compound & space group & system & method & V/N [A^3/atom] & expt. \\
\hline
chalcopyrite magnesium silicon nitride & - & +1.5% uniaxial strain along [110] & PET-OMat-S (machine-learned potential) & 11 & - \\
Ca$_2$Sr$_2$SiGeO$_8$ & C2 & - & r2SCAN+D3(BJ) & 14 & - \\
palmierite-type Nb$_2$Ba$_3$O$_8$ & R$\bar{3}$m & -2% biaxial strain in the (10-10) plane & PBEsol & 17 & unstrained Nb2Ba3O8 (R-3m): volume 17.29 Å³/atom (diffraction) \\
NiRhP & P4/nmm & - & PET-OMat-S (machine-learned potential) & 12 & - \\
solid hydrogen peroxide (HO) & P4$_1$2$_1$2 & at 2 GPa & rVV10 & 7 & HO (P41212) at ambient pressure: volume 8.24 Å³/atom (diffraction) \\
beta-vanadium(V) oxide & - & -1.2% uniaxial strain along [100] & HSE06+D3(BJ) & 11 & unstrained V2O5 (Pmmn): volume 12.65 Å³/atom (diffraction) \\
ZnIn2O2Se2 & C2 & - & SevenNet-0 (machine-learned potential) & 23 & - \\
AuSrSb & P$\bar{6}$m2 & - & PBEsol & 27 & AuSrSb (P63/mmc): volume 27.40 Å³/atom (diffraction) \\